compound, symmetry, case, measured, theory, remark, result
Nb3TaVN5, #8, -2% biaxial strain in the (001) plane, -, DFT-r2SCAN, -, V/N 10.1 Å³ per atom
Hf6SnSi, #200, -, -, DFT-PBEsol, -, density of electronic states g(E) within roughly 0.2 eV on either side of the Fermi level 1.176 states/eV per atom; G_Hill 49.00 GPa; isotropic Young's modulus in the Voigt–Reuss–Hill (VRH) scheme 129.7 GPa; elastic tensor component C11 240.9 GPa; elastic tensor component C12 62.84 GPa; elastic tensor component C44 32.09 GPa
CaEuFe4Si4, #65, -3% biaxial strain in the (010) plane, -, DFT-HSE06, -, density of electronic states g(E) within roughly 0.2 eV on either side of the Fermi level 0.325 states/eV per atom; spin polarisation of the electronic states near the Fermi level 21.30 %; largest single-site spin moment (m_max) 6.843 μB
CdGa4As4Se, #8, -, -, DFT-r2SCAN, -, V/N 23.8 Å³ per atom
C6H8N8O8, C2/m, at 1.5 GPa, "C6H8N8O8 (C2/m) at ambient pressure: volume = 9.69 Å³/atom (294 K, diffraction)", HSE06+D3, -, V/N 9.0 Å³ per atom
PtTa2Te6, #12, -, -, HSE06+D3(BJ), -, density of electronic states g(E) within roughly 0.2 eV on either side of the Fermi level 0.322 states/eV per atom
Nb2SnReSe8, #8, +0.75% uniaxial strain along [010], -, DFT (LDA), -, density of electronic states g(E) within roughly 0.4 eV on either side of the Fermi level 0.403 states/eV per atom
CdSbTe2Cl, #12, -, -, MACE-MPA-0 (machine-learned potential), -, V/N 34.1 Å³ per atom
Sr2IrNi, #160, -, -, PET-OMat-S (machine-learned potential), -, V/N 31.3 Å³ per atom
Ir2Rh4Al3Ga3, #47, +2.4% uniaxial strain along [100], -, CHGNet 0.3.0 (machine-learned potential), -, V/N 13.9 Å³ per atom
NaAgI6, #2, -, -, DFT-PBEsol, without LO-TO splitting, top zone-centre optical mode 192 cm⁻¹
LiMgAsO4, #82, -, -, HSEsol, -, electron effective mass 0.48 m_e
Cs2HfClBr5, #107, -, -, WC, -, heat of formation -1.87 eV atom⁻¹
MgCdS2, #38, -, -, r²SCAN+D3(BJ), -, hole effective mass (harmonic mean over directions) 1.189 m_e
Nb4MoGa, #124, on the lattice of Hf4MoGa, -, WC, -, density of electronic states g(E) within roughly 0.4 eV on either side of the Fermi level 1.246 states/eV per atom
LiTiNO, #59, -, -, DFT (LDA), doubtful, electron effective mass 0.82 m_e